Calculated properties

HSE06 gives ZrIrGe (space group P-6m2) an elastic constant C13 of 110.3 GPa, an elastic constant C33 of 270.7 GPa, an elastic constant C44 of 87.27 GPa, a Poisson's ratio (Hill average) of 0.294, a longitudinal speed of sound in a polycrystal of 5.246 km/s and a transverse speed of sound in a polycrystal of 2.836 km/s.
r2SCAN predicts that MgGeZn3O5 (space group Imm2) has a volume of 12.6 Å³ per atom.
HSE06 gives Zn6SeSTe4 (space group I222) (-2.4% equibiaxial strain in (010), other strain components zero) a calculated smallest direct gap of 1.419 eV, an energy relative to the unstrained cell of 12.74 meV/atom and a mean in-plane stress, positive in tension of -3.775 GPa.
PBEsol predicts that In2Al2As3Sb (space group Pmm2) has a volume of 26.8 Å³ per atom.
HSE06 predicts that VInAsF6 (space group P3) (on the lattice of VInSbF6) (remark: doubtful: it relaxed to a cell whose proportions differ from the given one's by over 8%) has a magnetic moment of 0.33 μB per atom.
HSE06 predicts that KNbF6 (space group Fm-3m) has a lowest optical phonon at the zone centre (negative if imaginary) of 22.32 cm⁻¹.
PBEsol predicts that Mg2BN2Br (space group C2/c) has a volume of 15.3 Å³ per atom.
r2SCAN predicts that AlB5P5As (space group Pm) (+2% strain along the [010] axis, no transverse cell relaxation) has an energy relative to the unstrained cell of 4.995 meV/atom and a uniaxial stress, positive in tension of 5.904 GPa.
PET-OMat-S+D3(BJ) (machine-learned potential) predicts that Ag2GaAlSe4 (space group I-4) has a shear modulus (Hill average) of 12.04 GPa, a Young's modulus (Hill average) of 33.77 GPa, an elastic constant C11 of 74.16 GPa, an elastic constant C12 of 53.14 GPa, an elastic constant C13 of 51.25 GPa and an elastic constant C33 of 63.06 GPa.
PET-OMat-S (machine-learned potential) predicts that Y2VIr3 (space group R-3m) has a shear modulus (Hill average) of 73.26 GPa, a Young's modulus (Hill average) of 191.8 GPa, an elastic constant C11 of 288.3 GPa, an elastic constant C12 of 89.78 GPa, an elastic constant C13 of 118.3 GPa and an elastic constant C33 of 281.9 GPa.
ωB97X gives Ag2ZnSnS4 (space group I-4) a volume of 23.6 Å³ per atom.
r2SCAN predicts that KIF2 (space group P63/mmc) (under biaxial strain of -3% in the (10-10) plane) has an energy relative to the unstrained cell of 4.577 meV/atom and a mean in-plane stress, positive in tension of -0.990 GPa.
PET-MAD-S 1.6 (machine-learned potential) gives RbNa2As (space group Fm-3m) a lowest optical phonon at the zone centre (negative if imaginary) of 86.22 cm⁻¹.
PET-OMat-S (machine-learned potential) gives ZnSiN2 (space group R3m) an elastic constant C44 of 77.27 GPa, a Poisson's ratio (Hill average) of 0.263, a longitudinal speed of sound in a polycrystal of 7.766 km/s, a transverse speed of sound in a polycrystal of 4.407 km/s and an elastic Debye temperature of 660.8 K.
HSE06 predicts that ZnGeN2 (space group R-3m) has a volume of 9.5 Å³ per atom. In experiments on ZnGeN2 (Pna21), the volume is 11.40 Å³/atom (diffraction).
PBEsol gives Hf3TiN4 (space group P4/mmm) a volume of 11.0 Å³ per atom.
PBEsol predicts that HfNb (space group Fd-3m) has a volume of 19.2 Å³ per atom.
SevenNet-l3i5 (machine-learned potential) gives MnGa12 (space group Im-3) a longitudinal speed of sound in a polycrystal of 3.037 km/s, a transverse speed of sound in a polycrystal of 1.052 km/s and an elastic Debye temperature of 136.7 K.
LAK gives PbCd3Se2S2 (space group C2) (remark: doubtful: it includes the strain energy of another functional's geometry) an energy of mixing from PbCd3Se4 and PbCd3S4 in the I-42m structure of -0.794 meV/atom.
r2SCAN gives PdSn2 (space group Fm-3m) a lowest optical phonon at the zone centre (negative if imaginary) of 126.7 cm⁻¹.
optB86b-vdW predicts that Sc2Se (space group I4/mmm) (constrained to the Sc2Te lattice) has a density of states within about 0.2 eV of the Fermi level of 0.977 states/eV per atom.
PBE0 gives MgCdGe2As4 (space group I-4) (+2% uniaxial strain along [100], other dimensions held) a lowest optical phonon at the zone centre (negative if imaginary) of 62.20 cm⁻¹.
MEAM (force field) gives Pt3Al (space group Pm-3m) (+1.6% biaxial strain in the (110) plane, other dimensions held) a lowest optical phonon at the zone centre (negative if imaginary) of 117.0 cm⁻¹.
r2SCAN predicts that Ti4NbMo3N4 (space group I4mm) has a volume of 12.1 Å³ per atom.
PBEsol gives GaAl3N4 (space group Pmn21) a mean electronic relative permittivity of 4.861 and a long-wavelength refractive index (mean over directions) of 2.205.
r2SCAN gives Hf2SnPbO8 (space group C2) a mean electronic relative permittivity of 5.166 and a long-wavelength refractive index (mean over directions) of 2.273.
TPSS gives Sr2Al2Si2P3N3 (space group P1) (remark: doubtful: it includes the strain energy of another functional's geometry) an energy of mixing from SrAlSiN3 and SrAlSiP3 in the P21 structure of 77.27 meV/atom.
r2SCAN+D3(BJ) gives NbTe2 (space group P63/mmc) (remark: without LO-TO splitting) a highest zone-center phonon of 262 cm⁻¹. Experimentally, NbTe2 (monoclinic distorted 1T, C2/m) has a highest zone-centre phonon of 254.1 cm⁻¹ (Raman spectroscopy).
HSE06 predicts that Sr6ZrO8 (space group Fm-3m) (+3% strain applied along the [111] axis) has a calculated smallest direct gap of 5.159 eV.
r2SCAN gives Ta3N5 (space group Cmcm) (under biaxial strain of +0.75% in the (010) plane) (remark: without LO-TO splitting) a highest zone-center phonon of 891 cm⁻¹. Experimentally, Ta3N5 (orthorhombic Ta3N5, Cmcm) has a highest zone-centre phonon of 910 cm⁻¹ (film, 300 K, Raman spectroscopy).
PBEsol+D3(BJ) predicts that Na4SiCN4 (space group C2/m) (remark: doubtful: it includes the strain energy of another functional's geometry) has a formation energy of -0.45 eV per atom.
PBEsol gives Ba3Sn2PbO9 (space group P-3m1) an elastic Debye temperature of 451.9 K.